Simulation summary

cubic TiSi2 (Fm-3m, #225) by LDA+SOC → cell volume per atom 16.5 Å3/atom [lab value: TiSi2 (Fddd): volume 14.14 Å³/atom (diffraction)]